trigonal Al₄GaP₇N₁₂ (P3m1, no. 156)
functional: vdW-DF-cx
remark: doubtful: it includes the strain energy of another functional's geometry
energy of formation: -0.25 eV per atom

monoclinic YAl₂Cu₃O₆ (C2/m, no. 12)
functional: MACE-MPA-0+D3(BJ) (machine-learned potential)
bulk modulus: 150 GPa

orthorhombic FeNiBi₂ (Cmmm, no. 65), -2.4% [100] uniaxial strain
functional: MACE-MPA-0 (machine-learned potential)
energy relative to the unstrained cell: 2.771 meV/atom
uniaxial stress, positive in tension: -1.888 GPa

Cd2PCl (R3m), +0.8% biaxial strain in the (0001) plane
functional: PET-OMat-S (machine-learned potential)
volume: 29.7 Å³ per atom

trigonal LaTiBiO₆ (P312, no. 149)
functional: DFT-PBE
elastic constant C33: 140.4 GPa
elastic constant C44: 48.45 GPa
Poisson's ratio (Hill average): 0.334
longitudinal speed of sound in a polycrystal: 5.396 km/s
transverse speed of sound in a polycrystal: 2.696 km/s
elastic Debye temperature: 367.8 K

tetragonal La₂RuAlO₆ (P4/mmm, no. 123)
functional: PET-OMat-S (machine-learned potential)
elastic constant C44: 30.35 GPa

hexagonal CaInNH₂ (P6̄m2, no. 187)
functional: PBE0
computed band gap: 2.25 eV

rhombohedral lanthanum zinc titanate (R3̄, no. 148), (0001)-plane biaxial strain: -3%
functional: DFT (LDA)
hole mass (harmonic mean over directions): 0.796 m_e

monoclinic ordered In₀.₂₅Ga₀.₂₅Al₀.₅N (Pm, no. 6)
functional: PBE+D3(BJ)
remark: doubtful: it includes the strain energy of another functional's geometry
energy relative to the Pmm2 order: 0.820 meV/atom

A15 Ti3Ir (Pm-3n)
functional: DFT-PBE
volume: 15.7 Å³ per atom
experiment: volume 15.64 Å³/atom (diffraction)

Pt (Im-3m)
functional: DFT (LDA)
density of states within about 0.2 eV of the Fermi level: 0.959 states/eV per atom
mean Fermi velocity: 6.826 10⁵ m/s

hexagonal InBNAs (P6̄m2, no. 187)
functional: PBE+D4
volume: 17.9 Å³ per atom

tetragonal Sr₂TiNbO₆ (I4/m, no. 87), (001)-plane biaxial strain: +2%
functional: DFT-PBE
volume: 13.2 Å³ per atom

beta′-ZnAg (Pm3̄m, no. 221)
functional: DFT-r2SCAN
density of states within about 0.2 eV of the Fermi level: 0.234 states/eV per atom
mean Fermi velocity: 14.68 10⁵ m/s

bismuth sulfide, two-dimensional crystal, -1% in-plane biaxial strain
functional: DFT-HSE06
electron affinity: 4.13 eV

YSc2InN4 (I-4m2), -1% uniaxial strain along [001]
functional: DFT-PBEsol
remark: without LO-TO splitting
top optical phonon: 534 cm⁻¹